DFT results

an estimate of Ce³⁺'s light (PBEsol ΔSCF and a learned potential's force constants) gives Cs<sub>2</sub>LuYSi<sub>2</sub>S<sub>8</sub> [C2] a predicted Stokes shift ΔS of the Ce³⁺ activator of 0.28 eV and an estimated bandwidth of each component of the Ce³⁺ emission doublet at 300 K of 209 meV.
DFT-r2SCAN predicts that Li<sub>13</sub>Zn<sub>4</sub>N<sub>7</sub> [R3m] has a net spin moment of 0.00 μB/atom.
DFT-r2SCAN gives the (10-1) surface of Sr<sub>2</sub>MgTeO<sub>6</sub> [C2/m] a γ<sub>surf</sub> of 1.42 J/m².
optB88-vdW gives Ag<sub>2</sub>VO<sub>3</sub>(OH) [P2<sub>1</sub>] an enthalpy of formation of -1.37 eV/atom.
DFT-r2SCAN gives Be2TeSe [Pna21] a net spin moment of 0.00 μB/atom.
Measurements on Er3Ni7B2 (P63/mmc) find a volume of 13.11 Å³/atom (diffraction). DFT-r2SCAN gives Er<sub>3</sub>Ni<sub>7</sub>B<sub>2</sub> [P6<sub>3</sub>/mmc] an atomic volume of 12.8 A^3/atom.
r²SCAN+rVV10 gives the (010) surface of Cs<sub>2</sub>GeCl<sub>4</sub> [Pnma] a γ<sub>surf</sub> of 0.21 J/m².
DFT-r2SCAN predicts that Zr<sub>2</sub>TiSi<sub>4</sub>SbSe [Amm2] has a shear modulus of 87 GPa and an elastic modulus of 208 GPa.
DFT-HSE06 predicts that W<sub>7</sub>Te<sub>12</sub>S<sub>14</sub> [P3] has a calculated lowest direct bandgap of 1.20 eV and a calculated band gap with SOC of 0.59 eV.
DFT-r2SCAN gives the (0001) surface of Fe2Rh3Zn [P-3m1] a γ<sub>surf</sub> of 2.42 J/m².
DFT-r2SCAN predicts that KIr<sub>3</sub>O<sub>6</sub> [P6<sub>3</sub>/m] has a crystal density of 7.34 g/cm³, an energy above the lowest-energy combination of other phases of 109 meV atom⁻¹, a cohesive energy of 4.86 eV/atom and a DOS(E<sub>F</sub>) of 0.70 per eV per atom.
Experimentally, TiAl (P4/mmm) has a formation enthalpy of -72.7 kJ/mol. DFT-r2SCAN gives gamma-titanium monoaluminide [P4/mmm] an enthalpy of formation of -0.45 eV/atom.